According to HSE06+BSE, ordered Mg₀.₇₅Zn₀.₂₅O (P4/mmm, no. 123) (-3% uniaxial strain along [100]) has a refractive index n at 589 nm with electron-hole interaction of 1.936.
As measured, Si3N4 (amorphous) has a refractive index of 2.05 (infrared). According to HSE06+BSE, gamma-Si₃N₄ has a refractive index n at 589 nm with electron-hole interaction of 2.265.
At the HSE06+BSE level, GaB3N4 (P-43m) shows a refractive index n at 589 nm with electron-hole interaction of 2.181.
According to HSE06+BSE, Sn₃HfO₈ (P4̄m2, no. 115) (-1.5% uniaxial strain along [001], other dimensions held) has a refractive index n at 589 nm with electron-hole interaction of 1.958.
According to HSE06+BSE, AlBN₂ (R3m, no. 160) (-0.8% uniaxial strain along [0001]) has a refractive index n at 589 nm with electron-hole interaction of 2.267.
According to HSE06+BSE, MgZnSe2 (P-4m2) has a refractive index n at 589 nm with electron-hole interaction of 2.668.
At the G0W0+BSE level, Al₂TeSe₄ (I4/m, no. 87) shows a refractive index n at 589 nm with electron-hole interaction of 3.091.
As measured, unstrained Al2BaO4 (P63) has a refractive index of 1.683 (at 589 nm). According to HSE06+BSE, Al₂BaO₄ (Ama2, no. 40) (+2% biaxial strain in the (001) plane) has a refractive index n at 589 nm with electron-hole interaction of 1.793.
According to HSE06+BSE, SnSiO4 (Cmmm) (+2% biaxial strain in the (010) plane) has a refractive index n at 589 nm with electron-hole interaction of 2.004.
In experiments on unstrained SrO (Fm-3m), the refractive index is 1.87 (average index). At the HSE06+BSE level, rock-salt SrO (+2.4% biaxial strain in the (110) plane) shows a refractive index n at 589 nm with electron-hole interaction of 2.083.
At the HSE06+BSE level, MgCaTe₂ (R3̄m, no. 166) (-3.6% biaxial strain in the (0001) plane) shows a refractive index n at 589 nm with electron-hole interaction of 3.114.
When unstrained HfO2 (phase not stated) is measured, the refractive index is 1.95 (infrared). According to HSE06+BSE, tetragonal HfO₂ (+3% biaxial strain in the (110) plane, other dimensions held) has a refractive index n at 589 nm with electron-hole interaction of 2.245.
At the HSE06+BSE level, NbBiBa₂O₆ (R3̄, no. 148) (-1% biaxial strain in the (0001) plane) shows a refractive index n at 589 nm with electron-hole interaction of 2.553.
At the HSE06+BSE level, AlB₃N₄ (P4̄3m, no. 215) (+3% uniaxial strain along [111], other dimensions held) shows a refractive index n at 589 nm with electron-hole interaction of 2.160.
At the HSE06+BSE level, HfSrO₃ (Cmcm, no. 63) (-1.5% biaxial strain in the (010) plane) shows a refractive index n at 589 nm with electron-hole interaction of 2.113.
According to HSE06+BSE, ordered Ba₀.₅Sr₀.₅HfO₃ (R3, no. 146) has a refractive index n at 589 nm with electron-hole interaction of 2.029.
At the G0W0+BSE level, TeSeO₆ (R3̄, no. 148) shows a refractive index n at 589 nm with electron-hole interaction of 2.327.
At the HSE06+BSE level, Lu3YO6 (P3m1) (on the lattice of La3YO6) shows a refractive index n at 589 nm with electron-hole interaction of 2.182.
At the HSE06+BSE level, Mg3CdO4 (Pmmm) shows a refractive index n at 589 nm with electron-hole interaction of 1.967.
At the HSE06+BSE level, KPN2 (Fd-3m) shows a refractive index n at 589 nm with electron-hole interaction of 2.025.
According to G0W0+BSE, MgC₂ (P4₂/mnm, no. 136) has a refractive index n at 589 nm with electron-hole interaction of 2.057.
At the HSE06+BSE level, ordered Sc₀.₂₅In₀.₅Al₀.₂₅N (I4̄, no. 82) shows a refractive index n at 589 nm with electron-hole interaction of 2.623.
At the HSE06+BSE level, CaHN (I4mm, no. 107) shows a refractive index n at 589 nm with electron-hole interaction of 2.272.
At the HSE06+BSE level, ordered Al₀.₅Ga₀.₅N (Pmc2₁, no. 26) shows a refractive index n at 589 nm with electron-hole interaction of 2.326.
According to HSE06+BSE, ordered Mg₀.₆Zn₀.₄O (I4/mmm, no. 139) has a refractive index n at 589 nm with electron-hole interaction of 1.924.
In experiments on unstrained SiC (trigonal), the refractive index is 2.654 (293 K). At the HSE06+BSE level, 8H-SiC (+1.5% uniaxial strain along [0001]) shows a refractive index n at 589 nm with electron-hole interaction of 2.734.
In the lab, AlN (P63mc) at ambient pressure shows a refractive index of 2.15 (infrared). At the HSE06+BSE level, AlN (Fm-3m) (at 15 GPa) shows a refractive index n at 589 nm with electron-hole interaction of 2.341.
Measurements on MgS (Fm-3m) find a refractive index of 2.271 (at 589 nm, 298 K). According to HSE06+BSE, MgS (P4₂/mnm, no. 136) has a refractive index n at 589 nm with electron-hole interaction of 2.226.
Measurements on unstrained GaN (zincblende, F-43m) find a refractive index of 2.25 (at 1550 nm). At the HSE06+BSE level, cubic GaN (+3% shear strain between [110] and [001]) shows a refractive index n at 589 nm with electron-hole interaction of 2.550.
According to HSE06+BSE, AlGa₄BN₆ (R3, no. 146) (at 2 GPa) has a refractive index n at 589 nm with electron-hole interaction of 2.386.
When Ga2O3 (R-3c) is measured, the refractive index is 2.01 (film, 269 nm, at 633 nm, spectroscopic ellipsometry). According to HSE06+BSE, alpha-Ga2O3 (R-3c) has a refractive index n at 589 nm with electron-hole interaction of 2.039.
At the HSE06+BSE level, Ca4Ga6O13 (I-43m) shows a refractive index n at 589 nm with electron-hole interaction of 1.793.